{"formula": "cubic NiZn₇", "sg": "No. 225", "xc": "r²SCAN", "volume per atom [Å³/atom]": 13.3}
{"formula": "tetragonal V₅MoC₄", "sg": "No. 83", "xc": "HSE", "calculated VBM–CBM gap [eV]": 0.00}
{"formula": "trigonal ordered HgS₀.₂₅Te₀.₇₅", "sg": "No. 156", "xc": "PET-OMat-S (machine-learned potential)", "single-crystal elastic constant C44 [GPa]": 11.86, "VRH Poisson's ratio": 0.336, "longitudinal wave velocity of the polycrystalline aggregate [km s⁻¹]": 2.688, "S-wave velocity of the polycrystalline material [km s⁻¹]": 1.337, "θD^el [K]": 137.4}
{"formula": "tetragonal TaRu₂Ni₃Al₄", "sg": "No. 99", "xc": "SevenNet-0 (machine-learned potential)", "remark": "without LO-TO splitting", "highest Γ-point phonon frequency [cm^-1]": 355}
{"formula": "orthorhombic CN₂OSe₂", "sg": "No. 19", "xc": "N12-SX", "calculated Eg (direct) [eV]": 2.253, "50th-percentile optical transition energy [eV]": 6.180}
{"formula": "SrIn2SnO6", "sg": "R-3", "case": "+0.5% biaxial strain in the (0001) plane", "xc": "MS1", "calculated VBM–CBM gap [eV]": 2.78}
{"formula": "BaGe3Te4", "sg": "Pm", "xc": "GGA-PBEsol", "optical absorption threshold at 10 per micron [eV]": 0.944, "reflectivity at 589 nm [%]": 53.42, "real part of the complex refractive index at 589 nm": 3.983, "optical extinction coefficient at a wavelength of 589 nm": 3.061, "real part of the complex refractive index at 193 nm": 1.180, "optical extinction coefficient at a wavelength of 193 nm": 1.973}
{"formula": "TaW3S5Se3", "sg": "Cm", "case": "+1% biaxial strain in the (100) plane", "xc": "rev-vdW-DF2", "N(E) within ~0.4 eV of EF [states/eV per atom]": 0.275, "strain energy Es [meV atom⁻¹]": 2.808, "⟨σ∥⟩ (tension positive) [GPa]": 2.414}
{"formula": "trigonal Ba₆NiAg", "sg": "No. 163", "xc": "GGA-PBEsol", "remark": "without LO-TO splitting", "highest Γ-point phonon frequency [cm^-1]": 106}
{"formula": "CaMnAlIn2", "sg": "P4/mmm", "xc": "HSE", "remark": "not the ground state; doubtful", "N(E) within ~0.2 eV of EF [states/eV per atom]": 0.162}
{"formula": "ZrN2O6F2", "sg": "P-3m1", "xc": "rev-vdW-DF2", "volume per atom [Å³/atom]": 11.9}
{"formula": "monoclinic ordered Y₂Hf₁.₅Zr₁.₅O₉", "sg": "No. 8", "case": "2.5 GPa", "xc": "r²SCAN", "distance from oxygen to the furthest atom in its first coordination sphere [angstrom]": 2.377, "volume change [%]": -1.398}
{"formula": "Ag3Ge", "sg": "P63/mmc", "xc": "WC", "N(E) within ~0.2 eV of EF [states/eV per atom]": 0.284}
{"formula": "tetragonal Ca₂MnO₄", "sg": "No. 139", "observed": "ordered moment 2 μB (tetragonal, for Mn, 4.2 K)", "xc": "GGA-PBEsol", "remark": "not the ground state", "N(E) within ~0.2 eV of EF [states/eV per atom]": 0.210, "spin polarisation of the electronic states near the Fermi level [%]": 99.19, "largest atomic spin magnetic moment [μB]": 2.281}
{"formula": "alpha-V₂O₅", "observed": "smallest direct gap 2.3 eV (powder, diffuse reflectance)", "xc": "GGA-PBEsol", "calculated Eg (direct) [eV]": 2.035}
{"formula": "tetragonal In₂Au₂Sn₃", "sg": "No. 139", "case": "ε_[010] = +0.5%, uniaxial", "xc": "GGA-PBEsol", "volume per atom [Å³/atom]": 23.0}
{"formula": "tetragonal Ca₄Ag₄Bi₃Sb", "sg": "No. 107", "xc": "PET-OMAD-S (machine-learned potential)", "shear modulus (VRH average) [GPa]": 20.65, "VRH Young's modulus [GPa]": 53.71, "single-crystal elastic constant C11 [GPa]": 69.32, "single-crystal elastic constant C12 [GPa]": 26.52, "single-crystal elastic constant C13 [GPa]": 34.56, "single-crystal elastic constant C33 [GPa]": 75.96}
{"formula": "ZrPt2S2Se4", "sg": "P3m1", "xc": "r2SCAN+rVV10", "remark": "doubtful: it includes the strain energy of another functional's geometry", "E_form [eV per atom]": -0.87}
{"formula": "tetragonal VMo₇", "sg": "No. 123", "xc": "PET-OMat-S (machine-learned potential)", "E_form [eV per atom]": -0.05}
{"formula": "γ-TiAl", "sg": "No. 123", "case": "ε_[001] = -1%, uniaxial", "xc": "HSE", "N(E) within ~0.2 eV of EF [states/eV per atom]": 0.556, "average vF [10⁵ m/s]": 5.431, "strain energy Es [meV atom⁻¹]": 0.945, "uniaxial stress (+ tensile, − compressive) [GPa]": -1.673}
{"formula": "tetragonal ZnPb₄S₃Se₂", "sg": "No. 139", "xc": "MS-PBEl", "remark": "doubtful: it includes the strain energy of another functional's geometry", "E_form [eV per atom]": -0.40}
{"formula": "hexagonal MgWN₂", "sg": "No. 194", "xc": "OFR2", "volume per atom [Å³/atom]": 9.7}
{"formula": "Ti2V2C3", "sg": "R-3m", "xc": "HSE", "E_form [eV per atom]": -0.67}
{"formula": "tetragonal HfFe₂B₂", "sg": "No. 139", "case": "(001) plane strained biaxially by +1.5%, remaining dimensions unchanged", "xc": "MACE-MPA-0 (machine-learned potential)", "strain energy Es [meV atom⁻¹]": 6.699, "⟨σ∥⟩ (tension positive) [GPa]": 6.617}